Task: estimate the HSE06 hybrid DFT result for Sr2GaSi3 (Pmm2).
Answer: cell volume per atom 23.2 Å^3/atom

Task: estimate the AM05 result for hafnium ruthenium boride (HfRu$_3$B) (Pm$\bar{3}$m).
Answer: cell volume per atom 13.4 Å^3/atom

Q: What does r2SCAN meta-GGA give for mercury telluride (HgTe) (F$\bar{4}$3m) (+2% uniaxial strain parallel to [111])?
A: The cell volume per atom is 35.9 Å^3/atom.
Experimentally, unstrained HgTe (F-43m) has a volume of 33.85 Å³/atom (diffraction).

Task: estimate the r2SCAN meta-GGA result for the W-Ga compound W$_3$Ga (Pm$\bar{3}$n).
Answer: cell volume per atom 15.4 Å^3/atom

Q: What does r2SCAN meta-GGA give for the Ta-W compound TaW (Fd$\bar{3}$m)?
A: The cell volume per atom is 16.8 Å^3/atom.

Q: What does DFT (PBEsol) give for BaZrSe3 (Pm-3m)?
A: The cell volume per atom is 28.1 Å^3/atom.

Task: estimate the r2SCAN meta-GGA result for tetragonal Pd2VAl (#123).
Answer: cell volume per atom 14.0 Å^3/atom

Q: What does PET-OMat-S (machine-learned potential) give for hafnium tin oxide (HfSn$_3$O$_8$) (Pmmm)?
A: The cell volume per atom is 12.7 Å^3/atom.

Task: estimate the DFT (PBEsol) result for Ga$_2$Al$_3$N$_3$P$_2$ (R3m) (at 2.5 GPa).
Answer: cell volume per atom 13.8 Å^3/atom

Q: What does r2SCAN meta-GGA give for KHS (P2$_1$/m) ((001) plane strained biaxially by +1.2%)?
A: The cell volume per atom is 23.6 Å^3/atom.

Task: estimate the rev-vdW-DF2 result for the Sr-Zn-Au compound Sr$_4$ZnAu (P4/mmm).
Answer: cell volume per atom 37.5 Å^3/atom

Q: What does r²SCAN+rVV10 give for Sn$_2$Cd$_2$SeTe$_3$ (Pm)?
A: The cell volume per atom is 33.1 Å^3/atom.

Q: What does r²SCAN+D3(BJ) give for yttrium aluminum selenide (YAlSe$_3$) (P3m1)?
A: The cell volume per atom is 26.5 Å^3/atom.

Q: What does DFT (PBEsol) give for strontium calcium telluride (SrCa$_2$Te$_3$) (P$\bar{3}$m1)?
A: The cell volume per atom is 32.8 Å^3/atom.

Q: What does optB88-vdW give for the Mg-La-Zn compound Mg$_2$La$_3$Zn (Cmmm)?
A: The cell volume per atom is 29.0 Å^3/atom.

Task: estimate the r2SCAN meta-GGA result for the Zr-Ta-Al compound Zr$_2$Ta$_3$Al (Cmmm).
Answer: cell volume per atom 19.1 Å^3/atom